barium zirconium lead oxide Ba2ZrPbO6 (P4/mmm, No. 123), at 8 GPa by DFT (PBEsol) -> calculated band gap 1.95 eV
Na4AgCl5 (Immm) by DFT (LDA) -> calculated band gap 2.38 eV
famatinite-type AlGa3As4 by HSE06@PBE -> calculated band gap 1.49 eV; vs expt.: Ga0.75Al0.25As (alloy, F-43m): band gap = 1.81 eV (film, 300 K, direct, reflectivity)
Hf2N2S (Immm) by DFT (PBEsol) -> calculated band gap 2.00 eV
tin zinc oxide SnZnO2 (P4mm, No. 99), at 4 GPa by rev-vdW-DF2 -> calculated band gap 0.96 eV
PtHfSSe3, freestanding sheet, biaxial in-plane strain ε = +2% by HSE06@PBE -> calculated band gap 1.36 eV
InGaAlP3 (Cm) by rSCAN -> calculated band gap 1.83 eV
Hf-Al compound HfAl (P-6m2, No. 187), +2% [1-100] uniaxial strain, lateral dimensions fixed by vdW-DF-cx -> calculated band gap 0.00 eV
WMo3Te8 (Pmm2), +1% uniaxial strain along [100] by HSE06@PBE -> calculated band gap 1.10 eV
Pd-Au compound PdAu (R-3m, No. 166), uniaxial [1-100] strain of -1.2% by DFT (r2SCAN) -> calculated band gap 0.00 eV
sodium ferrite (R-3m, No. 166), ferromagnetically ordered by WC -> calculated band gap 0.00 eV
CuBr (P63/mmc) by DFT (PBEsol) -> calculated band gap 0.41 eV; vs expt.: CuBr (zinc blende, F-43m): band gap = 2.91 eV (300 K)
ZnCdSeTe (R3m, No. 160), -2.4% (10-10) biaxial strain by DFT (PBE) -> calculated band gap 0.63 eV
indium gallium aluminum nitride InGaAl2N4 (Pm, No. 6), (010) plane strained biaxially by +2.4%, remaining dimensions unchanged by DFT (PBEsol) -> calculated band gap 1.29 eV
Zn-In compound ZnIn2 (I4/mcm, No. 140), +2.4% [001] uniaxial strain, lateral dimensions fixed by PBE+D3(BJ) -> calculated band gap 0.00 eV
defect chalcopyrite zinc gallium telluride (I-4, No. 82) by HSE06@PBE -> calculated band gap 1.55 eV; vs expt.: band gap = 1.35 eV (defect chalcopyrite, 298 K)
strontium cobalt phosphide SrCo2P2 (I4/mmm, No. 139) by vdW-DF-C09 -> calculated band gap 0.00 eV
barium calcium hafnium oxide BaCaHf2O6 (P4mm, No. 99), P4mm site ordering, fraction of unlike pairs = 67% by optB88-vdW -> calculated band gap 3.60 eV
tellurium (P3121, No. 152) by r2SCAN+rVV10 -> calculated band gap 0.29 eV; vs expt.: band gap = 0.33 eV
RhPt2Te6 (C2/m) by DFT (LDA) -> calculated band gap 0.00 eV
Ba2SrSO6 (Fm-3m) by HSE06@PBE -> calculated band gap 5.67 eV
K2NiF4-type distrontium titanate by LAK -> calculated band gap 2.57 eV; vs expt.: band gap = 3.25 eV (powder, photoelectrochemical photocurrent spectrum)
SnSiO4 (Cmmm, No. 65), uniaxial [001] strain of -1% by GW (G0W0@PBE) -> calculated band gap 3.76 eV
Ge4SSe2Te (Pm, No. 6) by DFT (r2SCAN) -> calculated band gap 0.75 eV
Th-Zn compound ThZn2 (P6/mmm, No. 191) by LDA (VWN) -> calculated band gap 0.00 eV
Hg4S3Se (C2/m, No. 12), at the lattice parameters of Pb4S3Se by DFT (PBE) -> calculated band gap 0.00 eV
sulphur (P3221, No. 154) by r2SCAN+D3(BJ) -> calculated band gap 2.22 eV; vs expt.: S (Fddd): band gap = 2.6 eV (300 K)
wurtzite magnesium telluride (P63mc, No. 186), relaxed from Cmc2_1 by HSE06@PBE -> calculated band gap 3.14 eV; vs expt.: band gap = 3.49 eV (β, wurtzite, direct)
berndtite (tin(IV) sulfide) (P-3m1, No. 164), (0001) plane strained biaxially by +1%, remaining dimensions unchanged by HSE06@PBE -> calculated band gap 1.96 eV; vs expt.: unstrained SnS2 (CdI2 type, berndtite, P-3m1): band gap = 2.2 eV
strontium titanium tin oxide Sr2TiSnO6 (P4/mmm, No. 123), at 4 GPa by vdW-DF-C09 -> calculated band gap 1.97 eV
TaWC2 (P3m1), -3.6% uniaxial strain along [1-100], other dimensions held by DFT (PBE) -> calculated band gap 0.00 eV
Pb2ZrTiO6 (P4mm), +1% uniaxial strain along [100] by DFT (PBE) -> calculated band gap 1.80 eV